Computed values

[PBE] Ag2Sr9As2S7 (No. 166): V/N = 27.4 Å³ per atom
[HSEsol] Si2P2S (No. 36): net magnetic moment μ = 0.00 μB/atom
[r²SCAN+U+rVV10] NaCrPO4 (No. 82): V/N = 13.3 Å³ per atom
[r²SCAN+D4] ZrIBr (No. 160): density = 5.80 g/cm^3, decomposition energy ΔE_d (compound minus competing phases) = 41 meV/atom
[r2SCAN] Ba2ZnIrO6 (Fm-3m): density = 7.87 g/cm^3, cohesive energy (E_coh) = 4.98 eV per atom
[r2SCAN] Cs2KOF (No. 12): net magnetic moment μ = 0.00 μB/atom
[r2SCAN] FeRe2O8 (No. 164): density = 5.23 g/cm^3, decomposition energy ΔE_d (compound minus competing phases) = 4 meV/atom, cohesive energy (E_coh) = 5.57 eV per atom, D(E_F) = 0.25 per eV per atom
[r²SCAN+U+rVV10] CoO2 (No. 115): maximum local moment m_max = 2.15 Bohr magnetons, volume magnetization μ_0M = 0.00 T, spin polarization ratio at the Fermi energy (absolute value) = 0.0 %, ferromagnetic stabilization energy relative to the lowest competing magnetic order = -291 meV per magnetic atom
[r2SCAN] UNpB4 (No. 191): calculated bandgap energy = 0.00 eV
[r²SCANh] Ba3CdTa2O9 (No. 164): E_form = -3.08 eV per atom
[r²SCAN+rVV10] PbLuO2F (Pnma): density = 9.06 g/cm^3, cohesive energy (E_coh) = 5.84 eV per atom
[r2SCAN] TiSiAs (I4/mmm): bulk elastic modulus = 132 GPa
[r2SCAN] Li2BaMn2As3 (Cmc21): net magnetic moment μ = 1.12 μB/atom
[PBE+U linear response] Tl3MnFeSe4 (No. 1), transition: Néel: Weiss constant θ from linear-response J_ij = -1125 K, energy width of the spin-wave dispersion from a linear-response (LR) calculation = 117 meV, spin-wave speed c from linear-response exchange parameters = 50.9 km/s
[r²SCAN with independent particles and HSE06's gap, at long wavelengths] CsZn4P3 (No. 123), gap: HSE06, wavelength: 589, thickness: 500: static refractive index in the independent-particle approximation = 2.95, static birefringence Δn (IPA) = 0.132
[r²SCAN+U+rVV10] WCl4 (P21/c): current spin polarization along the optimal direction = 0.0 %, maximum altermagnetic spin splitting = 0.00 eV, mean altermagnetic band splitting = 0.000 eV, E(lowest non-altermagnetic order) − E(lowest altermagnetic order) = -17.4 meV per magnetic atom
[r²SCAN+rVV10] Ta3Ni4Ga5 (No. 215): density = 10.16 g/cm^3, decomposition energy ΔE_d (compound minus competing phases) = 133 meV/atom, cohesive energy (E_coh) = 5.26 eV per atom, D(E_F) = 0.48 per eV per atom
[r2SCAN] Sr2Mn3Sb2O2 (No. 139): maximum local moment m_max = 4.02 Bohr magnetons, volume magnetization μ_0M = 0.00 T, spin polarization ratio at the Fermi energy (absolute value) = 0.0 %, ferromagnetic stabilization energy relative to the lowest competing magnetic order = -240 meV per magnetic atom [experiment: ordered moment 4.2 μB (for Mn, neutron powder diffraction)]
[vdW-DF3-opt2] P4Se5S (Cm): net magnetic moment μ = 0.00 μB/atom
[r²SCAN+rVV10] La2GeI2 (No. 166): V/N = 37.5 Å³ per atom [experiment: volume 37.51 Å³/atom (diffraction)]
[r²SCAN+rVV10] Ba2SbBSe5 (C2/m): E_form = -1.23 eV per atom
[r2SCAN] Ra3Dy4O9 (R32): E_form = -3.43 eV per atom
[r2SCAN] Cs2HgSbI6 (No. 225): V/N = 45.9 Å³ per atom
[rev-vdW-DF2] Ti2HgH2 (No. 139): V/N = 11.6 Å³ per atom